Simulation summary

monoclinic HfO2 (P21/c), (010) surface, 7.7 Å film; DFT-PBE (remark: doubtful: it includes the strain energy of another functional's geometry); surface energy: 2.66 J/m²
HfSiC$_2$ (Cmc2$_1$), neutral silicon vacancy (V$_{\mathrm{Si}}$), biaxially strained by +1.5% in the (10$\bar{1}$0) plane (ordered-cell indices), supercell of 32 atoms, chemical potentials of the pure elements; r2SCAN+D3(BJ) (remark: doubtful: it includes the strain energy of another functional's geometry); defect formation energy: 4.96 eV
YPtGa$_3$ (100) surface (I$\bar{4}$m2), slab thickness = 8.1 Å; DFT-PBE (remark: doubtful: it includes the strain energy of another functional's geometry); surface energy: 1.05 J/m²
rutile tungsten dioxide (001) surface (P4$_2$/mnm), slab thickness = 8.0 Å; DFT (LDA); density of states within about 0.2 eV of the Fermi level: 0.472 states/eV per atom
CoNiSi4 (P4/mmm), neutral Ni-on-Si antisite, 24-atom cell, from the pure elements; MACE-MPA-0 (machine-learned potential); defect formation energy: 0.30 eV
AuGaAl (110) surface (P4mm), slab thickness = 8.6 Å; MACE-MPA-0 (machine-learned potential); surface energy: 0.57 J/m²
ordered InSe$_{0.5}$Te$_{0.5}$, 2D slab; DFT-PBE (remark: doubtful); ionization potential: 5.43 eV
NbN (Fm-3m); MACE-MPA-0 (machine-learned potential); volume: 11.0 Å³ per atom [measured: volume 10.52 Å³/atom (diffraction)]
Cd$_2$HgSSe$_2$ (100) surface (Imm2), slab thickness = 8.5 Å; DFT (r2SCAN) (remark: doubtful: it includes the strain energy of another functional's geometry); surface energy: 0.31 J/m²
W$_2$CoPtP$_2$ (Pmn2$_1$); DFT-PBE; lattice constant a: 3.963 Å; lattice constant b: 5.823 Å; lattice constant c: 7.049 Å; density: 13.96 g/cm³; mean distance to the nearest neighbour: 2.258 Å; shortest distance between two atoms: 2.170 Å
ordered Ta$_{0.5}$Nb$_{0.5}$C (11$\bar{2}$0) surface (P$\bar{6}$m2), slab thickness = 5.5 Å; DFT (r2SCAN) (remark: doubtful); density of states within about 0.2 eV of the Fermi level: 0.231 states/eV per atom
InAlPSb (11$\bar{2}$0) surface (R3m), slab thickness = 10.7 Å; DFT (LDA); electron affinity: 4.48 eV
MoN (molybdenum mononitride) (P6$_3$/mmc), (10$\bar{1}$0) slab, slab thickness = 9.8 Å; DFT-PBEsol; surface energy: 2.28 J/m²
NaBiF4 (R-3m); PBEsol+D3(BJ) (remark: without LO-TO splitting); top optical phonon: 436 cm⁻¹
Ta$_3$Nb$_3$C$_2$N$_4$ (Cm), neutral carbon vacancy (V$_{\mathrm{C}}$) (next to 2 Nb and 4 Ta), 36 atoms/cell; DFT-PBEsol; density of states within about 0.4 eV of the Fermi level: 0.344 states/eV per atom
S (Cmmm), (001) surface, 12.9 Å film; DFT-PBE; mean distance to the nearest neighbour: 2.364 Å; distance between the film's outermost nuclei: 9.933 Å; shortest distance between two atoms: 2.309 Å
CdMnS2 (R3m), (11-20) surface, 6.1 Å film; DFT-PBE (remark: not the ground state); surface energy: 0.42 J/m²
RhCoPtAl$_3$ (P4mm), neutral platinum-on-cobalt antisite (Pt$_{\mathrm{Co}}$), 24-atom supercell, elemental reference states; PET-OMat-S (machine-learned potential); defect formation energy: -0.58 eV
NiCuAl$_2$ (110) surface (P4/mmm), slab thickness = 4.1 Å; DFT-PBE; surface energy: 1.30 J/m²
In2PSb (R3m), (11-20) surface, 8.8 Å film; DFT-PBE; theoretical band gap: 1.08 eV
Li$_2$BaMgAs$_2$O$_8$ (P$\bar{3}$); DFT-PBEsol; mean electron mass: 0.49 electron masses
ullmannite-type PdSbTe (001) surface, slab thickness = 6.6 Å; DFT-PBE; mean distance to the nearest neighbour: 2.672 Å; distance between the film's outermost nuclei: 5.174 Å; shortest distance between two atoms: 2.615 Å
B$_2$Al$_2$AsPSb$_2$ (R3m); PW91; mean electron mass: 0.33 electron masses
SiO$_2$ (silica) (Pna2$_1$), (010) slab, slab thickness = 14.1 Å; DFT-PBEsol; electron affinity: 4.20 eV [measured: SiO2 (amorphous): electron affinity 0.9 eV (298 K)]